Simulation summary

rocksalt aluminum arsenide (space group Fm3̄m, #225) by DFT (PBEsol) → mean atomic volume 18.1 Å3/atom; vs experiment: AlAs (F-43m): volume 22.67 Å³/atom (diffraction)
AlBAs₂ (space group R3m, #160), -3% strain along the [11̄00] axis, no transverse cell relaxation by DFT (PBEsol) → frequency of the lowest Γ-point optical mode (negative values denote imaginary frequencies) 80.11 cm-1
lanthanum aluminum germanide (space group P6̄m2, #187) by HSE06 hybrid DFT (remark: without LO-TO splitting) → highest-frequency Γ mode without LO–TO splitting 356 cm-1; vs experiment: LaAlGe (body-centred tetragonal, I41md): highest zone-centre phonon 353 cm⁻¹ (single crystal, 300 K, polarised Raman)
HfZrSnSe6 (space group P312) by rVV10 → frequency of the lowest Γ-point optical mode (negative values denote imaginary frequencies) 34.42 cm-1
ordered Bi₂Te₂Se₀.₅S₀.₅ (space group P2/m, #10) by MACE-MPA-0+D3(BJ) (machine-learned potential) → enthalpy of formation -0.34 eV/atom
ordered Mg₀.₄Hg₀.₆Se₀.₆Te₀.₄ (space group R3m, #160), biaxial ε∥ = +1.5%, (0001) plane by PET-OMAD-S+D3(BJ) (machine-learned potential) → mean atomic volume 29.5 Å3/atom
beta-lithium antimonide, biaxial ε∥ = +1%, (001) plane by r2SCAN meta-GGA → mean atomic volume 17.6 Å3/atom; vs experiment: unstrained Li3Sb (Fm-3m): volume 17.64 Å³/atom (diffraction)
half-Heusler CoTiAs (space group F4̄3m, #216) by DFT (PBEsol) → enthalpy of formation -0.88 eV/atom
PbRb₂O₃ (space group Cmc2₁, #36) by DFT (PBEsol) → frequency of the lowest Γ-point optical mode (negative values denote imaginary frequencies) 64.36 cm-1, mean κ_lat (T = 300 K) 1.162 W m⁻¹ K⁻¹, Tr(κL)/3 at 300 K with zero isotopic mass variance 1.164 W m⁻¹ K⁻¹
Sr2Lu2AgAuS6 (space group Amm2) by DFT (PBEsol) → average electron effective mass 0.73 mₑ
SrLaCu4Si4 (space group Cmmm) by DFT-LDA → incompressibility 115 GPa
Sr₂H₂BrI (space group P4mm, #99) by PBEsol+D3(BJ) → incompressibility 40 GPa
AgCoBa₂N (space group P4/mmm, #123) by TM → N(E) within ~0.4 eV of EF 0.487 states/eV per atom
gallium oxide (space group R3̄, #148), under 6 GPa pressure by r2SCAN meta-GGA → mean atomic volume 9.8 Å3/atom; vs experiment: Ga2O3 (C2/m) at ambient pressure: volume 10.44 Å³/atom (273 K, diffraction)
Li₂NaBrI₂ (space group I4/mmm, #139), under 3 GPa pressure by AM05 → theoretical band gap 4.35 eV
NiAsS₄ (space group C2/m, #12) by r2SCAN meta-GGA → N(E) within ~0.2 eV of EF 0.555 states/eV per atom
Au₂SrO₂ (space group I4₁/amd, #141) by DFT (PBEsol) → average electron effective mass 0.11 mₑ
AlAg₆Mg (space group P6̄m2, #187) by r2SCAN meta-GGA → theoretical band gap 0.00 eV
ordered LiAlS₁.₅Se₀.₅ (space group C2, #5) by DFT (PBEsol) → average electron effective mass 0.42 mₑ
Be₃HgTe₄ (space group Amm2, #38) by HSE06 hybrid DFT → mean atomic volume 25.4 Å3/atom
ZnSc2GeO6 (space group P-3m1) by MACE-MPA-0+D3(BJ) (machine-learned potential) → enthalpy of formation -2.43 eV/atom
CrNa₃H₆ (space group R3̄, #148) by PBEsol+DMFT → largest screened d-shell local moment in the paramagnetic phase 3.283 μ_B, largest instantaneous d-shell magnetic moment 3.460 μ_B
Be₂KBO₃F₂ (space group R32, #155) by DFT (PBEsol) → theoretical band gap 6.16 eV; vs experiment: optical gap 8.43 eV (UV absorption edge)
Mo₂WVSi₈ (space group P4/mmm, #123) by HSE06 hybrid DFT → c33 530.9 GPa, c44 220.5 GPa, Poisson's ratio (Voigt–Reuss–Hill average) 0.165, longitudinal wave speed cL in a polycrystal 8.337 km s⁻¹, S-wave velocity of the polycrystalline material 5.280 km s⁻¹, Debye characteristic temperature from elastic data 734.0 K